Crystal & Space group & Case & Theory & Remark & Result & measured \\
\hline
IrPdSi$_{2}$ & Pmc2$_{1}$ & - & PET-OMat-S (machine-learned potential) & without LO-TO splitting & highest phonon wavenumber at q = 0 (without LO–TO splitting) 411 cm^-1 & - \\
wurtzite CdSe & P6$_{3}$mc & - & PBE+D3 & - & elastic-constant Debye temperature T$_{D}$ 168.5 K & Debye temperature = 181 K \\
rutile SnO2 & P42/mnm & +2% biaxial strain in the (001) plane & rigid-ion Morse (force field) & - & V/N 12 Å^3/atom & unstrained SnO2 (P42/mnm): volume = 11.91 Å³/atom (diffraction) \\
Eu$_{12}$Fe$_{6}$Au & Im$\bar{3}$ & - & PBE+U & - & V/N 31 Å^3/atom & - \\
In2Al3As5 & R3m & +1% biaxial strain in the (0001) plane & DFT-LDA & - & lattice parameter a 4.136 angstrom; c-axis length 49.94 angstrom; density ρ 4.615 g/cm3; ⟨d$_{NN}$⟩ 2.485 angstrom; shortest bond length from Al to its first coordination sphere 2.429 angstrom; maximum distance from Al to its first-shell neighbors 2.502 angstrom & - \\
PbSc4Te7 & P-3m1 & - & PBE0 & - & calculated bandgap 1.6 eV & - \\
Zn4TeO7 & F-43m & - & DFT-LDA & - & K$_{0}$ 154 GPa & - \\
ordered GeZr$_{0.5}$Hf$_{0.5}$O$_{3}$ & Pmm2 & - & GGA-PBEsol & - & electron effective mass m* 0.56 m_e & - \\